First-principles data

According to PBEsol, Ag2ZnSnS4 [I-42m] (ε_biax = -1.5% in the (110) plane) has a mean atomic volume of 21.9 Å³/atom.
According to SevenNet-l3i5 (machine-learned potential), CaZn3O4 [R3m] (-3.6% strain applied along the [11-20] axis) has a mean atomic volume of 13.4 Å³/atom.
At the PBEsol level, LiAgSe [P4/nmm] (remark: doubtful: the k-mesh, or the interpolation on it, may be too coarse) shows a mean atomic volume of 17.2 Å³/atom.
According to PBEsol, Ga4AsN3 [P-43m] has a mean atomic volume of 13.8 Å³/atom.
At the SevenNet-l3i5 (machine-learned potential) level, orthorhombic PbCl2 (-0.8% strain applied along the [100] axis) shows a mean atomic volume of 28.1 Å³/atom. Measurements on unstrained PbCl2 (Pnma) find a volume of 25.91 Å³/atom (diffraction).
According to r2SCAN+rVV10, MoAg [Pm-3m] has a mean atomic volume of 16.3 Å³/atom.
At the PBE+D3 level, delafossite AuAlO2 [R-3m] shows a mean atomic volume of 11.1 Å³/atom.
According to PBEsol, C14 ZrMn2 has a mean atomic volume of 13.8 Å³/atom.
At the r2SCAN+rVV10 level, MoReSe4 [P-6m2] shows a mean atomic volume of 20.7 Å³/atom.
At the CHGNet 0.3.0+D3(BJ) (machine-learned potential) level, BaSrHf2O6 [P4/mmm] (-0.8% strain applied along the [100] axis) shows a mean atomic volume of 14.3 Å³/atom.
At the MACE-MPA-0 (machine-learned potential) level, CoFeB [Ima2] (ε_biax = +1.6% in the (001) plane) shows a mean atomic volume of 9.0 Å³/atom.
According to PBE, inverse perovskite Ca3SnO (ε_biax = -1.5% in the (001) plane) has a mean atomic volume of 22.2 Å³/atom. Experimentally, unstrained Ca3SnO (Pm-3m) has a volume of 22.59 Å³/atom (diffraction).
According to r2SCAN, Au3Cu3Sn2 [Amm2] has a mean atomic volume of 17.0 Å³/atom.
At the MEAM (force field) level, Ni2Cu3 [I4/mmm] (+1% uniaxial strain along [110]) shows a mean atomic volume of 11.5 Å³/atom.
According to PBE, Mg2CdZnO4 [P4/mmm] (ε_biax = -0.5% in the (100) plane) has a mean atomic volume of 11.0 Å³/atom.
At the SevenNet-l3i5 (machine-learned potential) level, Ti3Ta3C4Si2 [P3m1] shows a mean atomic volume of 12.6 Å³/atom.
At the GFN1-xTB (tight binding) level, Si4Ge2CSn [P3m1] (P3m1 ordering, 8% unlike pairs) shows a mean atomic volume of 20.6 Å³/atom.
According to PBE, Mg2ZnO3 [I4/mmm] (ε_biax = -0.75% in the (001) plane) has a mean atomic volume of 9.7 Å³/atom.
At the PBE+D3(BJ) level, romarchite (SnO) (ε_biax = +0.8% in the (100) plane) shows a mean atomic volume of 17.6 Å³/atom. In the lab, unstrained SnO (P4/nmm) shows a volume of 17.46 Å³/atom (diffraction).
At the r2SCAN level, kesterite Cu2ZnSnS4 (ε_biax = -0.8% in the (001) plane) shows a mean atomic volume of 19.7 Å³/atom. Experiment gives unstrained Cu2ZnSnS4 (I-4) a volume of 20.02 Å³/atom (293 K, diffraction).
According to EAM (force field), Au [I4/mmm] has a mean atomic volume of 17.2 Å³/atom. Experimentally, Au (Fm-3m) has a volume of 16.88 Å³/atom (293 K, diffraction).
According to PBEsol, K2CrAgBr6 [Fm-3m] has a mean atomic volume of 28.6 Å³/atom.
According to PBEsol, Cd8SSe3Te4 [C2/m] has a mean atomic volume of 24.3 Å³/atom.
According to optB88-vdW, Li2WO4 [Fd-3m] (ε_biax = -2.4% in the (001) plane) has a mean atomic volume of 10.8 Å³/atom. Experiment gives unstrained Li2WO4 (C2/c) a volume of 10.36 Å³/atom (diffraction).